According to r2SCAN+D3(BJ), monoclinic As4Se5 [No. 11] has a volume per atom of 28 Å^3/atom.
At the revM06 level, GaAlB2P4 [Amm2] (-2% biaxial strain in the (001) plane) shows a volume per atom of 15 Å^3/atom.
According to rev-vdW-DF2, Ge2SeS [Pmc21] has a volume per atom of 23 Å^3/atom.
At the r2SCAN+D3(BJ) level, orthorhombic ScMg2 [No. 63] shows a volume per atom of 22 Å^3/atom.
According to LDA, orthorhombic ScTaB2 [No. 38] has a volume per atom of 12 Å^3/atom.
According to r2SCAN+D4, tetragonal ordered Mg0.2Cd0.8Te [No. 82] has a volume per atom of 35 Å^3/atom.
At the SevenNet-l3i5 (machine-learned potential) level, tetragonal Cs2AgCl [No. 123] shows a volume per atom of 42 Å^3/atom.
According to PET-OMat-S (machine-learned potential), monoclinic PbMg4S3Se2 [No. 12] has a volume per atom of 21 Å^3/atom.
According to PBEsol, rhombohedral Mg7Se6Te [No. 160] has a volume per atom of 27 Å^3/atom.
According to PET-OMat-S (machine-learned potential), tetragonal KAuC2 [No. 131] has a volume per atom of 26 Å^3/atom.
According to r2SCAN, MgYIr4 [F-43m] has a volume per atom of 17 Å^3/atom.
According to SevenNet-l3i5 (machine-learned potential), Heusler FeCo2In [No. 225] has a volume per atom of 13 Å^3/atom. Measurements on FeCo2In (Fm-3m) find a volume of 11.67 Å³/atom (diffraction).
According to PBEsol, tetragonal ZrV5Au2 [No. 115] has a volume per atom of 15 Å^3/atom.
At the HSE06 level, cubic BaSrCaFeSe6 [No. 216] shows a volume per atom of 28 Å^3/atom.
At the GAM level, rhombohedral NaGeCl3 [No. 161] ((0001) in-plane biaxial strain of +2.25%) shows a volume per atom of 31 Å^3/atom.
According to PBEsol, hexagonal CrSnO2 [No. 194] ((11-20) in-plane biaxial strain of +0.75%) has a volume per atom of 13 Å^3/atom.
According to PBEsol+D3(BJ)-ATM, zincblende MgTe (+2% strain applied along the [001] axis) has a volume per atom of 32 Å^3/atom. In the lab, unstrained MgTe (P63mc) shows a volume of 33.00 Å³/atom (diffraction).
According to AM05, rhombohedral ordered Mg0.8Zn0.2Se [No. 160] has a volume per atom of 26 Å^3/atom.
At the HISS level, Zr4Si2CN [P-3m1] shows a volume per atom of 16 Å^3/atom.
According to PET-OMAD-S+D3(BJ) (machine-learned potential), Au2ZnGeSe4 [I-4] has a volume per atom of 23 Å^3/atom.
According to PBEsol, tetragonal TiAgZnSn [No. 99] has a volume per atom of 17 Å^3/atom.
According to MACE-MPA-0 (machine-learned potential), trigonal Sc6Sn2C [No. 164] has a volume per atom of 21 Å^3/atom.
At the r2SCAN level, orthorhombic TmZn2 [No. 74] (remark: doubtful) shows a volume per atom of 20 Å^3/atom. Experiment gives TmZn2 (Imma) a volume of 19.50 Å³/atom (diffraction).
At the MACE-MPA-0+D3(BJ) (machine-learned potential) level, monoclinic C2BiO3 [No. 12] shows a volume per atom of 15 Å^3/atom.